Simulation summary

Formula & Space group & Case & Theory & Remark & Result & experiment \\
\hline
3R-molybdenum disulfide & No. 160 & two-dimensional structure, number of layers: 2 & rev-vdW-DF2 & - & harmonic mean of the directional hole effective masses 1.126 mₑ & - \\
ordered W₀.₅Mo₀.₅O₃ & No. 6 & two-dimensional structure, number of layers: 2 & DFT-LDA & doubtful & VBM depth below vacuum 7.96 eV & - \\
WNb₂CN₂(11-20) surface & No. 156 & 5.9 Å thick & GGA-PBE & - & surface formation energy 2.99 J/m^2 & - \\
fluorite-type CuAl₂ & - & Sn-on-Al substitution (SnAl), 1-in-16 replacement & PBEsol+SOC & - & mean density of states in a window of roughly ±0.4 eV centred on E_F 0.277 states/eV per atom & - \\
VPtNi & Imm2 & (100) surface, 6.6 Å film & GGA-PBEsol & - & avg. NN distance r_NN 2.462 Å; film thickness (nucleus to nucleus) 5.249 Å; shortest nearest-neighbor distance 2.410 Å & - \\
Ti₂PbBaO₆ & No. 107 & - & rSCAN & doubtful & average electron effective mass 0.91 mₑ & - \\
ordered Sc₀.₂₅Ga₀.₂₅Al₀.₅N & No. 6 & neutral N vacancy (VN) (next to 1 Al, 1 Ga and 2 Sc), 32-atom supercell & GGA-PBEsol & - & average outward displacement of the defect's nearest neighbors -0.101 Å; maximum change in position of a host atom 0.193 Å & - \\
InSbSeTe₂ & No. 160 & two-dimensional structure, number of layers: 3 & DFT-LDA & doubtful & work function 4.58 eV & - \\
NiSi2 & Fm-3m & In substituting for Si, 1 in 16 & GGA-PBE & - & substitutional energy 1.07 eV & - \\
WC-type molybdenum phosphide(11-20) surface & - & 6.4 Å thick & GGA-PBEsol & - & avg. NN distance r_NN 2.394 Å; film thickness (nucleus to nucleus) 5.054 Å; shortest nearest-neighbor distance 2.360 Å & - \\
ZrHf₅N₆ & No. 157 & neutral N vacancy (VN), 36-atom supercell & GGA-PBE & - & mean density of states in a window of roughly ±0.4 eV centred on E_F 0.282 states/eV per atom & - \\
ordered InSb₀.₇₅P₀.₂₅ & No. 215 & neutral In vacancy (VIn), 32-atom supercell & GGA-PBEsol & doubtful & net spin magnetic moment per cell 0.003 Bohr magnetons; largest local spin magnetic moment μ_spin 0.000 Bohr magnetons & - \\
ordered InAs₀.₆Sb₀.₄ & No. 8 & neutral As antisite on the Sb site (AsSb) (site 1 of 2), vs. pure elements, 30 atoms/cell & GGA-PBEsol & - & energy of formation -0.32 eV & - \\
potassium sulfide(111) surface & No. 225 & 17.0 Å thick & GGA-PBEsol & - & surface formation energy 0.19 J/m^2 & - \\
ordered AlP₀.₆As₀.₄(11-20) surface & No. 160 & 7.9 Å thick & HSEsol & - & calculated band gap 1.88 eV & - \\
In₂CuLiSe₄ & No. 82 & neutral Cu antisite on the In site (CuIn) (site 2 of 2), 32-atom supercell & PBEsol+D3 & - & calculated maximum gap around the Fermi energy 0.419 eV; calculated HOMO-LUMO energy gap ΔE_HL 0.000 eV & undoped In2CuLiSe4 (alloy, I-42d): band gap 1.5 eV \\
rock-salt barium oxide & - & - & HSE06@PBE & - & calculated band gap 3.45 eV & band gap 3.98 eV (NaCl structure, 2 K, direct, at X) \\
2H-lead iodide & - & two-dimensional structure, number of layers: 2 & PBE+D3(BJ) & - & lowest ω_opt(Γ) (< 0 if imaginary) 10.87 1/cm & - \\
ordered ZrSn₀.₅Si₀.₅O₄(100) surface & No. 119 & 3.4 Å thick & HSE06@PBE & - & calculated band gap 4.08 eV & - \\
L11 CuPt(10-10) surface & No. 166 & 3.9 Å thick & GGA-PBE & - & avg. NN distance r_NN 2.557 Å; film thickness (nucleus to nucleus) 2.538 Å; shortest nearest-neighbor distance 2.537 Å & - \\
MnZnS2 & - & (110) film, about 7 Å thick ({100} on the underlying cubic axes), with Ba for the outermost Mn & DFT-LDA & - & mean density of states in a window of roughly ±0.2 eV centred on E_F 0.237 states/eV per atom; degree of spin polarisation around E_F 4.96 %; largest local spin magnetic moment μ_spin 3.688 Bohr magnetons & - \\
SnGeSi₄(11-20) surface & No. 156 & 8.1-Å-thick slab passivated with hydrogen & r²SCAN & - & calculated minimum direct band gap 1.413 eV & - \\
HgPBr & No. 8 & two-dimensional structure, layer count 1 & DFT-LDA & doubtful & work function 3.74 eV & - \\
GaBi & P4/nmm & (100) surface, 4.7 Å film & MS2 & - & mean density of states in a window of roughly ±0.2 eV centred on E_F 0.294 states/eV per atom & - \\